We ran GW (G0W0@r2SCAN) on ordered Ga0.2Al0.8N (I-4) and found that its calculated smallest direct gap is 5.218 eV.

In experiments on ErNiBi (F-43m), a = 6.386 Å (polycrystal, powder X-ray diffraction). When half-Heusler ErNiBi is calculated with DFT-PBEsol, the density is 11.09 g/cm³, the mean distance to the nearest neighbour is 2.766 Å, the lattice constant a is 6.387 Å and the mean distance from the Er site to its 4 nearest neighbours is 2.766 Å.

When LaIrAg (Imma) is calculated with DFT-PBEsol, the formation energy is -0.37 eV/atom.

When Sc6GeTe4S (C2/m) is calculated with DFT-PBEsol, the formation energy is -1.29 eV/atom.

When Ca2SnBiO6 (R3) is calculated with LDA (VWN), the density of states within about 0.2 eV of the Fermi level is 0.275 states/eV per atom.

We ran GFN1-xTB (tight binding) on In4Al2P5As (P3m1) (-1.6% biaxial strain in the (0001) plane) and found that its volume is 24.2 Å³/atom.

We ran DFT (r2SCAN) on PdAu4 (Immm) and found that its volume is 17.0 Å³/atom.

When WMo2Se6 (P-6m2) (+1.5% biaxial strain in the (0001) plane) is calculated with DD-r2SCANH, the calculated smallest direct gap is 1.708 eV.

When SrCrO2 (P4/mmm) is calculated with v2-sregTM (remark: not the ground state), the magnetic moment is 0.74 μB/atom.

Experimentally, WNi4 (alloy, Fm-3m) has a Young's modulus of 253 GPa (film, nanoindentation). When WNi4 (I4/m) is calculated with hybrid DFT (HSE06), the density of states within about 0.2 eV of the Fermi level is 0.515 states/eV per atom, the shear modulus (Hill average) is 102.9 GPa, the Young's modulus (Hill average) is 272.4 GPa, the elastic constant C11 is 360.1 GPa, the elastic constant C12 is 188.6 GPa and the elastic constant C13 is 218.5 GPa.

When Sn2CdO3 (P21/m) is calculated with B3PW91 (remark: doubtful), the calculated band gap is 0.91 eV.

We ran HSE03 on TiZnMg2 (P4/mmm) and found that its calculated band gap is 0.00 eV.

When Hf2PtS2Se4 (Cm) (+2% uniaxial strain along [001]) is calculated with r2SCAN+D3(BJ), the calculated smallest direct gap is 1.228 eV.

When ZrTiSe2Te2 (P-3m1) is calculated with HSE06+D3(BJ) (remark: doubtful: it includes the strain energy of another functional's geometry), the formation energy is -1.17 eV/atom.

When ZrVNbSb (I4/mmm) is calculated with DFT-PBEsol, the formation energy is -0.18 eV/atom.

When InGaAl4Se6 (Cm) (+3.38% shear strain between [010] and [001]) is calculated with r2SCAN+rVV10, the calculated smallest direct gap is 2.123 eV.

We ran B1WC on Ba3As2Sb (P-62m) and found that its calculated smallest direct gap is 1.217 eV.

When Mo2V2STe7 (P3m1) (+1% uniaxial strain along [0001]) is calculated with TASK, the magnetic moment is 0.18 μB/atom.

When Dy3Zn3Si2Ge (P-62m) is calculated with hybrid DFT (HSE06), the magnetic moment is 1.77 μB/atom.

When Cu3AgCd2Si2Se4Te4 (C2) is calculated with DFT (r2SCAN), the volume is 26.0 Å³/atom.

When Hf6CuGa2 (P-62m) is calculated with PET-OMat-S (machine-learned potential), the lowest optical phonon at the zone centre (negative if imaginary) is 80.21 cm⁻¹.

When Pt2Zn4AlSi (P-6m2) is calculated with hybrid DFT (HSE06), the calculated band gap is 0.00 eV.

We ran DFT (r2SCAN) on Nb16AgAu (C2/m) and found that its density is 9.201 g/cm³, its mean distance to the nearest neighbour is 2.831 Å, its lattice constant a is 10.31 Å, its lattice constant b is 9.768 Å, its lattice constant c is 6.794 Å and its β of the conventional cell is 109.2 °.

We ran r2SCAN+rVV10 on B2Sb4N3P3 (P3m1) (remark: doubtful: it includes the strain energy of another functional's geometry) and found that its formation energy is 0.53 eV/atom.

When Ti3TaC3 (Cmcm) is calculated with GFN1-xTB (tight binding) (remark: without LO-TO splitting), the highest zone-center phonon is 653 cm-1.

We ran PBEsol+D3(BJ) on MgCd2Zn2O5 (C2221) (remark: doubtful: it includes the strain energy of another functional's geometry) and found that its formation energy is -1.49 eV/atom.

In experiments on HfS3 (monoclinic ZrSe3-type, P21/m), the smallest direct gap is 2.3 eV (nanostructure, UV-vis-NIR absorption). We ran HSE06+D3 on HfS3 (P21/m) (-0.5% uniaxial strain along [010]) and found that its calculated smallest direct gap is 1.951 eV, its energy relative to the unstrained cell is 0.275 meV/atom and its uniaxial stress, positive in tension is -0.783 GPa.

We ran hybrid DFT (HSE06) on GaNF (C2/m) and found that its calculated band gap is 3.80 eV.

We ran hybrid DFT (HSE06) on Ru4IrNi (P3m1) and found that its calculated band gap is 0.00 eV.

When CsNbO3 (R3m) is calculated with hybrid DFT (HSE06) (remark: doubtful: the cell is unstable against strain in DFT), the elastic constant C11 is 130.8 GPa, the elastic constant C12 is 35.88 GPa, the elastic constant C13 is 3.10 GPa, the elastic constant C33 is 138.3 GPa and the elastic constant C44 is 1.94 GPa.

When FeB (P-6m2) (-0.75% uniaxial strain along [1-100]) is calculated with MACE-MPA-0 (machine-learned potential), the energy relative to the unstrained cell is 0.396 meV/atom and the uniaxial stress, positive in tension is -2.067 GPa.

Experiment gives unstrained Se (trigonal, P3121) a hole mass of 1.4 m_e (density-of-states). When t-Se (+4.5% shear strain between [11-20] and [0001]) is calculated with r2SCAN+D3(BJ) (remark: doubtful: it relaxed to a cell whose proportions differ from the given one's by over 8%), the hole mass (harmonic mean over directions) is 0.320 m_e, the median energy of the optical transitions is 3.386 eV, the energy relative to the unstrained cell is 3.754 meV/atom and the shear stress is 0.979 GPa.